marshite (copper(I) iodide) by r²SCANh -> C33 53.8 GPa, C44 22.2 GPa, C66 22.2 GPa; vs experiment: C44 18.2 GPa (sphalerite)
wurtzite BeO (P63mc) by r²SCAN+rVV10 -> modulus of elasticity in shear (isotropic) 167 GPa, Young's modulus (isotropic average) 403 GPa, ν (polycrystalline) 0.205, C11 466 GPa, C12 128 GPa, C13 88.9 GPa; vs experiment: shear modulus 159 GPa, Young's modulus 300 GPa (ceramic, sintered), Poisson's ratio 0.26 (hexagonal, ceramic, 99.5% pure), C11 470 GPa (bromellite, 298 K), C12 126.5 GPa (single crystal, 300 K), C13 88.48 GPa (hexagonal, single crystal, 298 K)
chalcopyrite cadmium tin arsenide (I-42d) by r2SCAN -> average volume per atom 28.4 Å3/atom
UAs2 (P4/nmm) by B3LYP -> average volume per atom 23.8 Å3/atom; vs experiment: volume 21.15 Å³/atom (diffraction)
germanium by PBE+D3 (remark: without LO-TO splitting) -> highest optical phonon frequency at Γ 285 1/cm; vs experiment: highest zone-centre phonon 300.7 cm⁻¹ (diamond, single crystal, 298 K, Raman scattering)
lithium iron phosphate (Pnma) by HSE06+D3 (remark: D3 may have made this false) -> cell parameter a 10.214 angstrom, b lattice parameter 5.956 angstrom, cell parameter along the c axis 4.642 angstrom; vs experiment: a = 10.322, b = 6.003, c = 4.686 Å (olivine, Pnma setting, powder XRD refinement, on the paper's own axes)
iodine monochloride (P21/c) by r2SCAN -> heat of formation -0.20 eV/atom; vs experiment: formation enthalpy -8.44 kcal/mol (α, 298 K)
Bi4O9B2 (P21/c) by revPBE (remark: of the electrons alone, at long wavelengths) -> index of refraction 2.28, Δn 0.0659
ottemannite tin sesquisulfide by OFR2 -> heat of formation -0.47 eV/atom; vs experiment: formation enthalpy -63 kcal/mol, or -0.546 eV/atom (298 K)
barium manganese fluoride (Cmc21) by PBE -> heat of formation -3.11 eV/atom
Ruddlesden-Popper strontium orthotitanate (I4/mmm), structure from r2SCAN relaxation by DD-r²SCANH with spin-orbit coupling -> computed E_g^dir 4.47 eV
hcp Tb (P63/mmc) by vdW-DF2 (remark: 4f moments left out) -> magnetic moment per atom 0.00 Bohr magnetons per atom; vs experiment: saturation moment per atom 9.25 μB
CoPt3 (Pm-3m) by PBE0 -> C33 282 GPa, C44 127 GPa, C66 127 GPa; vs experiment: C44 102 GPa (L12 ordered (Cu3Au type), single crystal, 300 K, inelastic neutron scattering)
goslarite (ZnSO4·7H2O) by vdW-DF2 -> modulus of elasticity in shear (isotropic) 10.4 GPa, Young's modulus (isotropic average) 27.5 GPa, ν (polycrystalline) 0.325, C11 36.4 GPa, C12 21.5 GPa, C13 21.2 GPa
Nb2CuTl3Se12 (P21/c) by revPBE (remark: it relaxed far from the starting structure) -> average volume per atom 40.7 Å3/atom; vs experiment: volume 26.09 Å³/atom (175 K, diffraction)
cubic magnesium germanide by vdW-DF-cx -> heat of formation -0.30 eV/atom; vs experiment: formation enthalpy -27.53 kcal/mol, or -0.3979 eV/atom (298 K)
Nd3Ni13B2 (P6/mmm) by LAK -> cell parameter a 5.135 angstrom, cell parameter along the c axis 10.938 angstrom; vs experiment: a = 5.005, c = 10.904 Å (diffraction)
pyrite-type osmium ditelluride by optB88-vdW -> cell parameter a 6.496 angstrom; vs experiment: a = 6.38 Å (C2 (pyrite type), diffraction)
In4P6S18 (P21/c), r2SCAN+rVV10 optimized structure by G0W0@HSE06 -> computed E_g^dir 3.20 eV
rock-salt RbCl (Fm-3m) by HSE06+D3 -> heat of formation -2.24 eV/atom; vs experiment: formation enthalpy -435 kJ/mol (298 K)
perovskite barium zirconium sulfide (Pnma) by r2SCAN -> average volume per atom 25.2 Å3/atom
In2EuAs2 (P63/mmc) by r²SCAN+rVV10 -> longitudinal sound speed c_l 3.87 km s⁻¹, v_T 2.23 km s⁻¹, θ_D 244 K
sodium chloride, structure from r2SCAN relaxation by HSE06 -> computed VBM–CBM gap 6.56 eV; vs experiment: band gap 8.8 eV (cubic)
Ga2BaSi2O8 (C2/c) by PBEsol -> cell parameter a 13.488 angstrom, b lattice parameter 13.245 angstrom, cell parameter along the c axis 8.729 angstrom, interaxial angle β 100.80 °
cadmium antimonide (Pbca) by revPBE -> cell parameter a 6.671 angstrom, b lattice parameter 8.496 angstrom, cell parameter along the c axis 8.815 angstrom; vs experiment: a = 6.471 Å (286 K, on the paper's own axes)
platinum by rev-vdW-DF2 -> cell parameter a 3.950 angstrom; vs experiment: a = 3.923 Å (cubic, 300 K)
corundum-type titanium(III) oxide by PBE0 -> modulus of elasticity in shear (isotropic) 78.1 GPa, Young's modulus (isotropic average) 208 GPa, ν (polycrystalline) 0.330, C11 342 GPa, C12 144 GPa, C13 143 GPa; vs experiment: shear modulus 94.5 GPa, Poisson's ratio 0.303 (α-Al2O3 type, 300 K, Hill average of single-crystal constants, ultrasonic pulse)
L12 PbPd3 by vdW-DF2 -> cell parameter a 4.279 angstrom; vs experiment: a = 4.022 Å (ordered Cu3Au type)
NbTbBa2O6 (I4/m) by HSE06+D3 -> high-frequency dielectric constant 4.25
hexagonal rhenium diboride by revPBE -> cell parameter a 2.921 angstrom, cell parameter along the c axis 7.513 angstrom; vs experiment: a = 2.899, c = 7.493 Å (synchrotron powder XRD)
W2BiSmO9 (Pnma) by rVV10 -> cell parameter a 32.877 angstrom, b lattice parameter 5.746 angstrom, cell parameter along the c axis 4.019 angstrom; vs experiment: a = 32.38, b = 5.664, c = 3.996 Å (293 K, diffraction, on the paper's own axes)
Ag2RbSbS4 (P3221) by rVV10 -> cell parameter a 6.706 angstrom, cell parameter along the c axis 16.791 angstrom; vs experiment: a = 6.63, c = 16.7 Å (diffraction)